First-principles data

With LDA, we obtain for CsRb2TcO4 (I-4) (remark: doubtful: it relaxed to a cell whose proportions differ from the given one's by over 8%) a computed Eg (direct) of 1.332 eV. In the lab, Ba3Lu4O9 (R3) shows a band gap of 5.64 eV (powder, diffuse reflectance). Calculations on Ba3Lu4O9 (#146) with r²SCAN yield a computed Eg (direct) of 3.949 eV. With r2SCAN+D3(BJ), we obtain for fluorine (F) (#12) (P = 4.5 GPa) (remark: doubtful) a computed Eg (direct) of 3.057 eV. Calculations on lithium tellurite (Li2TeO3) (#150) with HSE06 yield a computed Eg (direct) of 4.437 eV. Calculations on trifluorosilane (SiHF3) (#36) (P = 4.5 GPa) with SOGGA yield a computed Eg (direct) of 8.087 eV. With DD-RSH-CAM, we obtain for Al2SiS (I-42d) a computed Eg (direct) of 2.134 eV. With HSE06, we obtain for sodium hydrogen selenide (NaHSe) (#160) a computed Eg (direct) of 3.579 eV. Calculations on ZrS2 (C2/m) with HSE06 yield a computed Eg (direct) of 1.964 eV. Calculations on Mg2V2O7 (C2/m) (-1.5% biaxial strain in the (100) plane) with revM11 yield a computed Eg (direct) of 9.981 eV. Calculations on Be2CdZn2Se5 (#160) with PBEsol yield a computed Eg (direct) of 1.374 eV. Calculations on rhombohedral potassium niobate (#160) ([11-20] axis strained uniaxially by +4.5%) with DD-r2SCANH yield a computed Eg (direct) of 5.384 eV. Calculations on In2Al3As2Sb3 (R3m) (-3% biaxial strain in the (0001) plane) with r2SCANh yield a computed Eg (direct) of 1.156 eV. Calculations on Cu2HgSiS4 (#7) ([001]–[010] shear strain: +3%) with AK13 yield a computed Eg (direct) of 1.411 eV. With DSH, we obtain for ordered Mg0.25Cd0.25Zn0.5Te (#160) a computed Eg (direct) of 2.275 eV. In experiments on In0.5Ga0.5N (alloy, wurtzite, P63mc), the band gap is 1.75 eV (film, 295 K, optical absorption). Calculations on InGaN2 (R-3m) (+1.6% biaxial strain in the (10-10) plane, other dimensions held) with HSE06 yield a computed Eg (direct) of 1.591 eV. With DD-RSH-CAM, we obtain for ordered WSe0.25Te1.75 (#8) ([001] axis strained uniaxially by -1.6%) a computed Eg (direct) of 1.288 eV.